Calculated properties

## TaGe2 (space group P6222)
DFT-r2SCAN results
atomic volume: 16 Å³/atom
observed: volume = 15.79 Å³/atom (diffraction)

## Sn4SSe2Te (space group Pm)
rev-vdW-DF2 results
atomic volume: 28 Å³/atom

## B11 ZrAg (space group P4/nmm)
PET-OMAD-S (machine-learned potential) results
atomic volume: 19 Å³/atom
observed: volume = 19.85 Å³/atom (diffraction)

## titanium dioxide (TiO2) (space group P42/nmc), at 16 GPa
rigid-ion Morse (force field) results
remark: doubtful: it relaxed to a cell whose proportions differ from the given one's by over 8%
atomic volume: 10 Å³/atom
observed: TiO2 (P42/mnm) at ambient pressure: volume = 10.40 Å³/atom (diffraction)

## silver (Ag) (space group Fm-3m)
DFT (LDA) results
atomic volume: 16 Å³/atom
observed: volume = 17.06 Å³/atom (diffraction)

## Co2ZnC (space group Fm-3m)
MACE-MPA-0 (machine-learned potential) results
atomic volume: 10 Å³/atom

## rock-salt lanthanum phosphide
PW91 results
atomic volume: 28 Å³/atom
observed: volume = 27.34 Å³/atom (diffraction)

## BaCaHf2O6 (space group P4/mmm), at 10 GPa
SevenNet-l3i5 (machine-learned potential) results
atomic volume: 14 Å³/atom